First-principles data

According to r2SCAN, Sr2AgAuO4 (C2/m) (remark: doubtful) has an εs of 16.1.
According to SCAN+rVV10, BiSb3Se6 (Pm) has a formation enthalpy of -0.26 eV per atom.
According to r2SCAN, Ti4CuAl5 (P-6m2) has a 300 K lattice-scattering resistivity in the basal plane of 31.73 μΩ-cm, a c-axis electron-phonon resistivity at 300 K of 191.7 μΩ-cm, an e-ph coupling constant of 0.775 and an average distance an electron travels between collisions at 300 K of 3.337 nm.
According to PBEsol+U, Y2Ir3Ga (R-3m) has a DOS within ~0.4 eV of EF of 0.642 states/eV per atom.
According to PBEsol, Al3AsSb2 (Imm2) (at 6 GPa) has a frequency of the lowest Γ-point optical mode (negative values denote imaginary frequencies) of 49.72 cm⁻¹, a direction-averaged lattice contribution to the thermal conductivity at 300 K of 21.53 W/m·K and a mean κ_lat of the monoisotopic crystal at T = 300 K of 21.84 W/m·K.
At the r²SCAN+rVV10 level, La2AlTe (P4/mmm) shows a formation enthalpy of -0.99 eV per atom.
At the PET-OMAD-S+D3(BJ) (machine-learned potential) level, N3Cl (Cmc21) (at 4 GPa) shows a volume per atom of 13.1 A^3/atom.
According to AK13, ordered GaP0.6As0.4 (Cm) has a calculated band gap of 2.15 eV. Experiment gives GaP0.6As0.4 (alloy, F-43m) a band gap of 2.1 eV (300 K).
At the r2SCAN level, TiSiO4 (Cmmm) shows a volume per atom of 9.1 A^3/atom.
According to PET-MAD-S 1.6+D3(BJ) (machine-learned potential), Ga2AlAs3 (P3m1) (at 2 GPa) has a direction-averaged lattice contribution to the thermal conductivity at 300 K of 37.79 W/m·K, a lattice thermal conductivity perpendicular to the c axis at 300 K of 40.04 W/m·K, a phonon thermal conductivity along the c-axis at 300 K of 33.28 W/m·K and a mean κ_lat of the monoisotopic crystal at T = 300 K of 38.36 W/m·K.
According to PBEsol, MgRu2Ge2 (I4/mmm) has a formation enthalpy of -0.23 eV per atom.
At the BEEF-vdW level, CaNb2O6 (C2/m) (+0.5% biaxial strain in the (001) plane) shows a strain energy of 0.338 meV atom⁻¹ and a ⟨σ∥⟩ (tension positive) of 0.968 GPa.
At the HSE06 level, BeS (P42/mnm) (+3% biaxial strain in the (001) plane) shows a calculated band gap of 4.44 eV. Measurements on unstrained BeS (F-43m) find a band gap of 5.5 eV.
At the LDA level, In2AsN (P4/mmm) (remark: doubtful: it includes the strain energy of another functional's geometry) shows an energy relative to the composition-weighted average of InN and InAs in their Fm-3m forms of 447.0 meV atom⁻¹.
At the MACE-MPA-0 (machine-learned potential) level, TiCoPtGa (I-4m2) (remark: without LO-TO splitting) shows a top zone-centre optical mode of 234 cm⁻¹.
According to PBEsol, SrGeBr (R-3m) has a VRH shear modulus G of 11.72 GPa, a Hill Young's modulus EH of 30.39 GPa, a polycrystalline Poisson's ratio ν (Hill average) of 0.297, a vL (polycrystal) of 3.041 km/s, a polycrystalline transverse sound velocity of 1.634 km/s and a θD^el of 174.2 K.
At the LDA level, wurtzite GaP (+2.4% biaxial strain in the (10-10) plane) shows a strain energy of 13.38 meV atom⁻¹ and a ⟨σ∥⟩ (tension positive) of 4.318 GPa.
According to r2SCAN, ordered Ge0.25Si0.75O2 (Pmmm) has a bulk modulus B of 297 GPa.
At the PBEsol level, CuAl4Si (I41/amd) (remark: without LO-TO splitting) shows a top zone-centre optical mode of 356 cm⁻¹.
According to r²SCAN-L, Cr3Si-type Mo3Pt has a volume per atom of 15.7 A^3/atom. In the lab, it shows a volume of 15.50 Å³/atom (diffraction).
According to PBEsol+D3(BJ), ordered Mg0.4Cd0.6S0.8Se0.2 (R3m) (-0.75% biaxial strain in the (10-10) plane) has a calculated minimum vertical band gap of 1.063 eV.
At the vdW-DF-C09 level, MgScNi4 (F-43m) shows a formation enthalpy of -0.41 eV per atom.
According to HSE06, ordered SnSSe0.5Te0.5 (P3m1) (remark: doubtful: it includes the strain energy of another functional's geometry) has a formation enthalpy of -0.28 eV per atom.
According to r²SCAN+D3(BJ)-ATM, GeCu2O4 (Fddd) (+2% biaxial strain in the (110) plane, other dimensions held) has a calculated band gap of 0.93 eV.